PET-OMAD-S (machine-learned potential) run on γ-Nb4N3, -0.8% biaxial strain parallel to (001) finished: mean atomic volume = 11.5 Å3/atom
PBE run on spinel CdIn2O4 [Fd-3m] finished: mean atomic volume = 14.5 Å3/atom; vs experiment: volume 13.75 Å³/atom (diffraction)
PBE run on NiCuAl [P3m1], +1.2% biaxial strain parallel to (10-10) finished: mean atomic volume = 12.7 Å3/atom
PBE run on rhombohedral BaTiO3 [R3m], -0.8% biaxial strain parallel to (0001) finished: mean atomic volume = 13.3 Å3/atom; vs experiment: unstrained BaTiO3 (R3m): volume 12.84 Å³/atom (diffraction)
MACE-MPA-0+D3(BJ) (machine-learned potential) run on ordered Hg0.5Zn0.5Te [P3m1] finished: mean atomic volume = 31.8 Å3/atom
SevenNet-0 (machine-learned potential) run on FeCo9 [P-6m2], under uniaxial strain of +3% in the [1-100] direction finished: mean atomic volume = 11.0 Å3/atom
r2SCAN run on Fe3RhN [Pm-3m], -0.8% biaxial strain parallel to (111) (remark: doubtful) finished: mean atomic volume = 11.4 Å3/atom
GFN1-xTB (tight binding) run on Co3PtSi4 [R3] finished: mean atomic volume = 12.6 Å3/atom
PBEsol run on ScTiN2 [P4/mmm] finished: mean atomic volume = 10.2 Å3/atom
PET-OMat-S (machine-learned potential) run on beta-quartz SiO2, under uniaxial strain of +1.5% in the [1-100] direction finished: mean atomic volume = 14.1 Å3/atom; vs experiment: unstrained SiO2 (P6222): volume 13.23 Å³/atom (diffraction)
PBEsol run on Mg3Si2GeP6 [P31m] finished: mean atomic volume = 21.6 Å3/atom
PBE+D3(BJ) run on SnSSe [P-6m2] finished: mean atomic volume = 22.9 Å3/atom
LDA run on Ni6GaBi [Pmm2] finished: mean atomic volume = 11.9 Å3/atom
PBE run on CuPt-ordered GaAlAs2 [R3m] finished: mean atomic volume = 23.7 Å3/atom
LAK run on Li8PbO6 [R-3], under 2.5 GPa finished: mean atomic volume = 9.1 Å3/atom; vs experiment: Li8PbO6 (R-3) at ambient pressure: volume 9.24 Å³/atom (diffraction)
r2SCAN run on ordered InP0.5As0.5 [P-4m2] finished: mean atomic volume = 27.1 Å3/atom
MACE-MPA-0 (machine-learned potential) run on LiLaTi2O6 [I-42m] finished: mean atomic volume = 11.6 Å3/atom
LDA run on MoAl [R-3m] finished: mean atomic volume = 15.0 Å3/atom
PET-OMat-S (machine-learned potential) run on ordered Al0.5In0.5 [R-3m] (remark: doubtful: it relaxed to a cell whose proportions differ from the given one's by over 8%) finished: mean atomic volume = 22.1 Å3/atom
GFN1-xTB (tight binding) run on SnGe5 [Imm2], +1.6% biaxial strain parallel to (100) finished: mean atomic volume = 25.9 Å3/atom
PBEsol run on ordered Sc0.6Ga0.4N [C2/m] finished: mean atomic volume = 10.5 Å3/atom
PBEsol run on Ga5P3As2 [Imm2] finished: mean atomic volume = 21.1 Å3/atom
r²SCAN+rVV10 run on hexagonal GeSb4Te7 [P-3m1], +2.4% biaxial strain in the (0001) plane finished: mean atomic volume = 32.4 Å3/atom
PBE run on Cd2ZnS3 [I-4m2] finished: mean atomic volume = 24.0 Å3/atom